DFT results

Task: estimate the DFT (PBE) result for Li2MgMn3O8 (lithium magnesium manganese oxide) (No. 166).
Answer: formation energy from the elements -2.01 eV per atom

Q: What does PBEsol+D3(BJ) give for alpha-BeBr2 (uniaxial [001] strain of +3%, laterally clamped)?
A: The calculated E_g^dir is 5.256 eV.

Q: What does PET-OMat-S (machine-learned potential) give for RuIr2Si6 (ruthenium iridium silicide) (No. 139)?
A: The lowest zone-center optical phonon frequency (negative if imaginary) is 88.93 cm-1.

Task: estimate the PBEsol+D3(BJ) result for Ga2AlAs2Sb (No. 119) ((001) plane strained biaxially by +1%) (remark: without LO-TO splitting).
Answer: top zone-centre optical mode 360 cm-1

Task: estimate the PBE+D4 result for a sheet of GaS (+1.5% uniaxial strain in its plane, at right angles to a shortest lattice vector).
Answer: CBM depth below vacuum 3.86 eV

Q: What does DFT (PBEsol) give for TiS (titanium sulfide) (No. 194) (+3% uniaxial strain parallel to [11-20])?
A: The c is 6.371 Å, the volumetric mass density is 4.581 g/cm^3, the ⟨d_NN⟩ is 2.446 Å, the shortest bond length from Ti to its first coordination sphere is 2.446 Å, the longest Ti bond length in the first coordination shell is 2.463 Å and the average transverse strain is -0.806 %.
Measurements on unstrained TiS (P63/mmc) find a = 3.305, c = 6.36 Å and a density of 4.46 g/cm³.

Task: estimate the r2SCAN meta-GGA result for Au2P3 (C2/m) (+1.5% uniaxial strain along [001]).
Answer: V/N 19.3 Å^3/atom
In experiments on unstrained Au2P3 (C2/m), the volume is 18.77 Å³/atom (diffraction).

Task: estimate the DFT (PBE) result for Pt4GeSi3 (Pm) (-1.6% uniaxial strain along [010]).
Answer: mean density of states in a window of roughly ±0.2 eV centred on E_F 0.249 states/eV per atom, ΔE vs. the undeformed cell 1.509 meV per atom and uniaxial stress (tension positive) -1.908 GPa

Q: What does PBE+U give for Na6Cr2O7 (Pc)?
A: The V/N is 14.8 Å^3/atom.

Task: estimate the r2SCAN meta-GGA result for Cu3AsSe4 (No. 121) ((001) plane strained biaxially by +2%).
Answer: lattice parameter along the a axis 5.677 Å, c 10.77 Å, volumetric mass density 5.562 g/cm^3, ⟨d_NN⟩ 2.404 Å, shortest bond length from Cu to its first coordination sphere 2.391 Å and longest Cu bond length in the first coordination shell 2.424 Å
Measurements on unstrained Cu3AsSe4 (I-42m) find a = 5.57, c = 10.957 Å (298 K) and a density of 5.61 g/cm³.

Q: What does DFT-LDA give for CdMnTe2 (P-3m1) (-3% uniaxial strain along [0001])?
A: The lattice parameter along the a axis is 4.117 Å, the c is 6.482 Å, the volumetric mass density is 7.374 g/cm^3, the ⟨d_NN⟩ is 2.831 Å, the shortest bond length from Te to its first coordination sphere is 2.783 Å and the longest Te bond length in the first coordination shell is 2.978 Å.

Q: What does DFT (PBE) give for GeSi7C8 (No. 156) (+0.75% uniaxial strain parallel to [0001])?
A: The CBM effective mass is 0.36 m_0.